Simulation summary

According to PBEsol+SOC, Sc$_6$Ru$_4$FeCo intermetallic (P4/mmm) (+3% axial strain along [100] at fixed cross-section) has a density of states within about 0.4 eV of the Fermi level of 0.930 states/eV per atom, a largest spin moment on one atom of 1.937 μB and a largest orbital moment on one atom, in size of 0.087 μB.
At the r2SCANh level, rubidium magnesium cadmium fluoride (Rb$_2$MgCdF$_6$) (Fm$\bar{3}$m) (+2% equibiaxial strain in (001), other strain components zero) shows a calculated smallest direct gap of 6.738 eV.
At the rev-vdW-DF2 level, CS2 (P42/mnm) shows a shear modulus (Hill average) of 1.80 GPa, a Young's modulus (Hill average) of 4.89 GPa, an elastic constant C11 of 6.02 GPa, an elastic constant C12 of 5.40 GPa and an elastic constant C13 of 5.00 GPa.
At the rVV10 level, niobium vanadium sulfide (Nb$_3$VS$_8$) (P$\bar{6}$m2) shows a magnetic moment of 0.15 μB per atom.
According to r²SCAN, ScPd$_2$Ga$_4$ intermetallic (R$\bar{3}$m) (+2% axial strain along [11$\bar{2}$0] at fixed cross-section) has a density of states within about 0.2 eV of the Fermi level of 0.324 states/eV per atom, an energy relative to the unstrained cell of 3.635 meV/atom and a uniaxial stress, positive in tension of 3.373 GPa.
At the HSE06 level, AgZn$_5$ intermetallic (Cmmm) (under uniaxial strain of -0.75% in the [010] direction) shows a calculated band gap of 0.00 eV.
According to PBEsol, Ga$_2$GeN (P6$_3$/mmc) has a formation energy of 0.11 eV per atom.
At the LDA level, chromium germanide (Cr$_7$Ge) (Pm$\bar{3}$) shows a density of states within about 0.2 eV of the Fermi level of 0.952 states/eV per atom.
According to r²SCAN, Cu$_4$Zn$_3$ intermetallic (Immm) (pressure: 2.5 GPa) has a volume of 12.1 Å³ per atom.
At the rMS-RPBEl level, niobium germanide (Nb$_4$Ge$_3$) (I4/mmm) shows a density of states within about 0.2 eV of the Fermi level of 0.599 states/eV per atom.
According to AM05, ScHfIn$_4$ intermetallic (F$\bar{4}$3m) has a formation energy of -0.07 eV per atom.
According to LDA, B2 MgY (Pm-3m) (remark: without LO-TO splitting) has a highest zone-center phonon of 234 cm⁻¹.
At the PBEsol level, Ta$_4$Mn intermetallic (I4/m) shows a density of states within about 0.2 eV of the Fermi level of 0.851 states/eV per atom, a shear modulus (Hill average) of 65.07 GPa, a Young's modulus (Hill average) of 177.8 GPa, an elastic constant C11 of 298.4 GPa, an elastic constant C12 of 176.0 GPa and an elastic constant C13 of 183.4 GPa.
According to MACE-MPA-0 (machine-learned potential), Pb$_2$CN$_2$Cl$_2$ (C2/m) (remark: doubtful: it relaxed to a cell whose proportions differ from the given one's by over 8%; without LO-TO splitting) has a highest zone-center phonon of 2024 cm⁻¹.
At the DD-RSH-CAM level, 6H-SiC (P63mc) (+1.8% shear strain between [11-20] and [1-100]) shows a calculated smallest direct gap of 4.335 eV. In the lab, unstrained SiC (cubic, F-43m) shows a smallest direct gap of 6.0 eV (300 K).
At the EAM (force field) level, Ti$_4$FeAu$_3$ intermetallic (P4/mmm) ((110)-plane biaxial strain: +1.5%) shows an energy relative to the unstrained cell of 1.970 meV/atom and a mean in-plane stress, positive in tension of 1.146 GPa.
According to PBEsol, HfIrPd intermetallic (Cmcm) has a bulk modulus of 214 GPa.
According to MEAM (force field), Co$_5$Fe$_3$ intermetallic (Cmmm) has a bulk modulus of 214 GPa.
At the LDA level, LaIrSbO$_6$ (P312) ((0001)-plane biaxial strain: -1.5%) shows a magnetic moment of 0.09 μB per atom.
According to PBEsol, LaSeH (P$\bar{6}$m2) (at the lattice parameters of LuSeH) has a median energy of the optical transitions of 5.214 eV.
According to PBEsol, Hf2InN (P63/mmc) has a density of states within about 0.2 eV of the Fermi level of 0.355 states/eV per atom.
According to AK13, RbK4CuSb2 (R-3m) has a mean electronic relative permittivity of 4.588 and a long-wavelength refractive index (mean over directions) of 2.142.
At the r²SCAN level, GePtS$_3$Se (Pm) (at the lattice parameters of ZrPtS$_3$Se) shows a calculated smallest direct gap of 1.230 eV.
At the AM05 level, barium arsenide (BaAs$_3$) (C2/m) (under uniaxial strain of -2% in the [001] direction) shows a density of states within about 0.2 eV of the Fermi level of 0.102 states/eV per atom, an energy relative to the unstrained cell of 1.798 meV/atom and a uniaxial stress, positive in tension of -1.055 GPa.
According to GFN1-xTB (tight binding), WMo$_2$S$_2$Se$_4$ (Cm) ((001)-plane biaxial strain: -3.6%) has an energy relative to the unstrained cell of 19.67 meV/atom and a mean in-plane stress, positive in tension of -5.399 GPa.
At the HSE06 level, strontium zirconium fluoride (SrZrF$_6$) (R$\bar{3}$) shows a calculated band gap of 9.38 eV.
At the LDA level, NbW$_3$Se$_6$Te$_2$ (P$\bar{6}$m2) (under uniaxial strain of -1.6% in the [1$\bar{1}$00] direction) shows a density of states within about 0.4 eV of the Fermi level of 0.250 states/eV per atom.
At the r²SCAN level, strontium zirconium oxide (Sr$_4$Zr$_3$O$_{10}$) (I4/mmm) shows an electron effective mass of 0.54 electron masses.
At the r2SCAN+D4 level, C$_{11}$H$_7$N (P2$_1$) (remark: doubtful: the cell isn't fully relaxed) shows a volume of 10.0 Å³ per atom. In experiments on it, the volume is 10.20 Å³/atom (100 K, diffraction).
According to r²SCAN, Ta5Mo (Cmmm) (at 16 GPa) has a density of states within about 0.2 eV of the Fermi level of 1.010 states/eV per atom.
At the PET-OMAD-S (machine-learned potential) level, W2GePt3 (Cm) shows a shear modulus (Hill average) of 90.77 GPa, a Young's modulus (Hill average) of 244.9 GPa, a Poisson's ratio (Hill average) of 0.349, a longitudinal speed of sound in a polycrystal of 4.542 km/s, a transverse speed of sound in a polycrystal of 2.188 km/s and an elastic Debye temperature of 297.1 K.
According to GFN1-xTB (tight binding), WSSe (P3m1) (remark: doubtful: it relaxed to a cell whose proportions differ from the given one's by over 8%) has a hole mass (harmonic mean over directions) of 0.803 m_e.